Computed values

[rev-vdW-DF2] orthorhombic Ge2STe in Amm2, no. 38: cell volume per atom = 24 Å^3/atom
[PET-OMat-S+D3(BJ) (machine-learned potential)] monoclinic C8H6N2S6 in P21/c, no. 14, at 2 GPa: cell volume per atom = 12 Å^3/atom [measured: C8H6N2S6 (P21/c) at ambient pressure: volume = 13.60 Å³/atom (150 K, diffraction)]
[N12] B2 CoSi, -1.6% uniaxial strain along [001]: cell volume per atom = 11 Å^3/atom
[r2SCAN] triclinic ZnCaBaSe3 in P1, no. 1, P1 order with 67% unlike pairs: cell volume per atom = 29 Å^3/atom
[PBEsol] trigonal Bi2LaHg2Ag in P-3m1, no. 164: cell volume per atom = 26 Å^3/atom
[SCAN+rVV10] cubic GeTe in Fm-3m, no. 225: cell volume per atom = 26 Å^3/atom [measured: volume = 27.27 Å³/atom (diffraction)]
[MACE-MPA-0 (machine-learned potential)] monoclinic InIrSr2O6 in C2/m, no. 12, +1.5% biaxial strain in the (001) plane: cell volume per atom = 14 Å^3/atom
[r2SCAN] tetragonal IrCo7Ti8 in I4/mmm, no. 139, at 12 GPa: cell volume per atom = 13 Å^3/atom
[PBEsol] tetragonal CO2 in I-42d, no. 122: cell volume per atom = 8 Å^3/atom [measured: CO2 (Pa-3): volume = 14.82 Å³/atom (150 K, diffraction)]
[r2SCAN] orthorhombic PdMg2O3 in Immm, no. 71: cell volume per atom = 10 Å^3/atom
[r2SCAN] tetragonal AgV8 in I4/mmm, no. 139: cell volume per atom = 14 Å^3/atom
[LDA] cubic ZnFeMnMo in F-43m, no. 216, -4.5% biaxial strain in the (001) plane (remark: doubtful): cell volume per atom = 12 Å^3/atom
[PBEsol] monoclinic Cu3Ag in C2/m, no. 12, +1.2% biaxial strain in the (001) plane: cell volume per atom = 13 Å^3/atom
[r2SCAN] tetragonal Co4La2GeSb3 in P-4m2, no. 115: cell volume per atom = 19 Å^3/atom
[LDA] rhombohedral GaCuSi2O6 in R3, no. 146, +1% biaxial strain in the (0001) plane: cell volume per atom = 9 Å^3/atom
[GAM] rhombohedral AlTiBr6 in R-3, no. 148: cell volume per atom = 28 Å^3/atom
[PET-MAD-S 1.6 (machine-learned potential)] tetragonal Ir3Si in I4/mcm, no. 140, -1% biaxial strain in the (110) plane: cell volume per atom = 14 Å^3/atom
[r2SCAN] triclinic AuAgLa2O4 in P-1, no. 2, +2% uniaxial strain along [010]: cell volume per atom = 18 Å^3/atom
[MACE-MPA-0 (machine-learned potential)] orthorhombic Ru5Co3Ni2 in Amm2, no. 38, Amm2 order with 40% unlike pairs: cell volume per atom = 13 Å^3/atom
[PET-OMat-S (machine-learned potential)] HfTiIr4Zn2 in I-4m2, +0.8% biaxial strain in the (001) plane: cell volume per atom = 15 Å^3/atom
[PBEsol] monoclinic V5MgO12 in C2, no. 5, -1% uniaxial strain along [100]: cell volume per atom = 13 Å^3/atom
[r2SCAN] rhombohedral CdSiO3 in R-3c, no. 167: cell volume per atom = 9 Å^3/atom [measured: CdSiO3 (P21/c): volume = 12.62 Å³/atom (293 K, diffraction)]
[PBEsol] α2-AlTi3, -0.5% biaxial strain in the (11-20) plane: cell volume per atom = 16 Å^3/atom [measured: unstrained AlTi3 (P63/mmc): volume = 16.72 Å³/atom (300 K, diffraction)]
[PBEsol] Ti2W3Sn in Cmmm: cell volume per atom = 16 Å^3/atom
[PBEsol] monoclinic Ti4K2O9 in C2/m, no. 12, -1.2% uniaxial strain along [010]: cell volume per atom = 13 Å^3/atom
[rev-vdW-DF2] orthorhombic ReMo3S6Te2 in Imm2, no. 44, -1.5% biaxial strain in the (010) plane: cell volume per atom = 19 Å^3/atom
[MS0] orthorhombic Al6Ru2Mo in Fmmm, no. 69: cell volume per atom = 14 Å^3/atom
[GFN1-xTB (tight binding)] monoclinic Pb4SSe2Te in C2/m, no. 12, -0.75% biaxial strain in the (001) plane: cell volume per atom = 26 Å^3/atom
[PBEsol] tetragonal Nb5Te4 in I4/m, no. 87: cell volume per atom = 21 Å^3/atom [measured: volume = 21.63 Å³/atom (diffraction)]
[MS0] CsInI3 in R-3: cell volume per atom = 46 Å^3/atom
[r2SCAN] La2BiAsO4Te2 in Amm2: cell volume per atom = 20 Å^3/atom
[PET-OMAD-S (machine-learned potential)] rhombohedral Ga4BP5 in R3m, no. 160: cell volume per atom = 18 Å^3/atom